DFT results

1. Al1 Ca1 F5 (Immm, orthorhombic): DFT (PBEsol) heat of formation -3.7 eV atom⁻¹
2. H6 Mg1 Sn1 (R-3, rhombohedral): TASK m_h* (harmonic average over directions) 2.075 m₀
3. Au1 F6 Ru1 (R-3m, rhombohedral): DFT (PBEsol) (remark: doubtful: the cell is unstable against strain in DFT) elastic tensor component C11 -6.12 GPa, elastic tensor component C12 110.5 GPa, elastic tensor component C13 31.71 GPa, elastic tensor component C33 45.55 GPa, elastic tensor component C44 5.20 GPa
4. ordered In0.6Ga0.4As0.4Sb0.6 (C2, monoclinic), on the lattice of In3Ga2P2Sb3: evGW0@r2SCAN computed E_g^dir 0.900 eV
5. ordered Cs0.5K0.5ZnP (P-3m1, trigonal): DFT (PBEsol) average electron effective mass 0.40 m₀
6. Fe1 Ga5 Ni4 (P4/mmm, tetragonal): PET-OMat-S (machine-learned potential) atomic volume 12 Å^3/atom
7. C22H14N2 (P2_1/c, monoclinic), at 2 GPa: HSE06+D3(BJ) atomic volume 8 Å^3/atom [experiment: C22H14N2 (P21/c) at ambient pressure: volume 9.59 Å³/atom (293 K, diffraction)]
8. Au1 Fe1 Ga2 Rh4 (P4/mmm, tetragonal), -1.5% biaxial strain in the (001) plane: r2SCAN meta-GGA magnetic moment 0.6 μB per atom
9. ordered Rb0.5Na0.5AgSe (C2/m, monoclinic): DFT (PBEsol) average electron effective mass 0.57 m₀
10. Au2N2C2SO (Pm): r2SCAN+D3(BJ) lowest optical phonon frequency at Γ (imaginary shown as negative) 38.06 cm⁻¹
11. Ni1 Pd5 (C2/m, monoclinic): HSE06 hybrid DFT (remark: doubtful: the cell isn't fully relaxed) mean density of states in a window of roughly ±0.2 eV centred on E_F 0.509 states/eV per atom, DOS spin polarization near E_F -56.79 %, maximum site-projected spin moment 1.569 μB
12. Al1 Ir6 Zr1 (P4/mmm, tetragonal), -1% uniaxial strain along [001]: r2SCAN+SOC mean density of states in a window of roughly ±0.2 eV centred on E_F 0.763 states/eV per atom, total energy per atom referenced to zero strain 1.065 meV atom⁻¹, σ (uniaxial, tension positive) -2.361 GPa
13. Hf5 Mo4 (P-3m1, trigonal): DFT (PBEsol) atomic volume 18 Å^3/atom
14. Nb2 O5 (Pmma, orthorhombic), +2% biaxial strain in the (001) plane: HSE06 hybrid DFT computed energy gap 2.6 eV [experiment: unstrained Nb2 O5 (amorphous): band gap 3.4 eV]
15. K2 Na1 O9 Ta3 (P-3m1, trigonal), -0.8% biaxial strain in the (0001) plane: DFT (PBEsol) total energy per atom referenced to zero strain 1.974 meV atom⁻¹, mean biaxial stress (tension positive) -2.826 GPa
16. Ga2Al4N3P3 (Cm), -2% biaxial strain in the (100) plane: DFT (PBEsol) total energy per atom referenced to zero strain 9.142 meV atom⁻¹, mean biaxial stress (tension positive) -4.875 GPa
17. Se1 Te1 W1 (P-6m2, hexagonal): PET-OMAD-S+D3(BJ) (machine-learned potential) relative energy vs. the C2/m ordering with 65% heteroatomic pairs 11.53 meV atom⁻¹
18. S6 Sn1 Ti1 Zr1 (R3, rhombohedral), +2% biaxial strain in the (0001) plane: DFT-LDA (remark: doubtful: the gap is so narrow that the bands may be crossed or inverted) computed E_g^dir 0.633 eV
19. Pb2FeMoO6 (I4/m): r2SCAN meta-GGA density ρ 8.766 g/cm³, average distance from each atom to its closest neighbor 2.097 Å, a 5.597 Å, cell length c 8.009 Å, mean distance between the lead site and the 12 closest atoms 2.814 Å
20. Mo2 O12 Y5 (C2/m, monoclinic), +1.5% uniaxial strain along [100]: HSE06 hybrid DFT magnetic moment 0.1 μB per atom
21. Al2 Pt5 Zn1 (Cmmm, orthorhombic), on the lattice of Ni5ZnAl2: DFT-LDA mean density of states in a window of roughly ±0.2 eV centred on E_F 0.121 states/eV per atom
22. Al2 Cu1 Ni2 Rh1 (Amm2, orthorhombic): r2SCAN meta-GGA heat of formation -0.4 eV atom⁻¹
23. Mg1 S1 (P3m1, trigonal): HSE06 hybrid DFT computed E_g^dir 4.523 eV
24. Ga1 S1 (R-3m, rhombohedral), at 2 GPa: MACE-MPA-0+D3(BJ) (machine-learned potential) atomic volume 20 Å^3/atom [experiment: Ga1 S1 (P63/mmc) at ambient pressure: volume 21.57 Å³/atom (diffraction)]